Task: estimate the GGA-PBEsol result for Ba<sub>2</sub>YScSe<sub>5</sub> (Cmc2<sub>1</sub>, No. 36).
Answer: volume 28 Å³/atom

Experimentally, InN (P63mc) has a volume of 15.39 Å³/atom (diffraction).
Q: What does PET-OMat-S+D3(BJ) (machine-learned potential) give for cubic indium nitride?
A: The volume is 16 Å³/atom.

Q: What does r2SCAN+D3(BJ)-ATM give for AlB5N5As (P1)?
A: The volume is 12 Å³/atom.

Q: What does GGA-PBE give for Ag<sub>2</sub>CdSn (P2<sub>1</sub>/m, No. 11)?
A: The volume is 21 Å³/atom.

Task: estimate the GGA-PBEsol result for SnGe<sub>3</sub>O<sub>8</sub> (C2, No. 5).
Answer: volume 15 Å³/atom

Q: What does GGA-PBEsol give for Mg<sub>5</sub>S<sub>4</sub>Te (I-4m2, No. 119)?
A: The volume is 24 Å³/atom.

Experiment gives RuB2 (Pmmn) a volume of 8.97 Å³/atom (diffraction).
Q: What does GGA-PBEsol give for orthorhombic ruthenium diboride?
A: The volume is 9 Å³/atom.

Experiment gives HfO2 (P21/c) a volume of 11.53 Å³/atom (diffraction).
Q: What does MACE-MPA-0 (machine-learned potential) give for monoclinic HfO2 (P21/c)?
A: The volume is 12 Å³/atom.

Task: estimate the PET-OMat-S+D3(BJ) (machine-learned potential) result for BiSbS<sub>3</sub> (Cm, No. 8).
Answer: volume 24 Å³/atom

Task: estimate the PBE+D3(BJ) result for Bi2Sb2STe2Se3 (Cm).
Answer: volume 29 Å³/atom

In the lab, Ta3N5 (Cmcm) shows a volume of 12.73 Å³/atom (diffraction).
Task: estimate the GGA-PBEsol result for tantalum(V) nitride (Ta<sub>3</sub>N<sub>5</sub>) (Cmcm, No. 63).
Answer: volume 13 Å³/atom

As measured, Sb2Se3 (Pnma) has a volume of 26.92 Å³/atom (diffraction).
Q: What does PET-OMAD-S+D3(BJ) (machine-learned potential) give for Sb2Se3 (Pnma)?
A: The volume is 25 Å³/atom.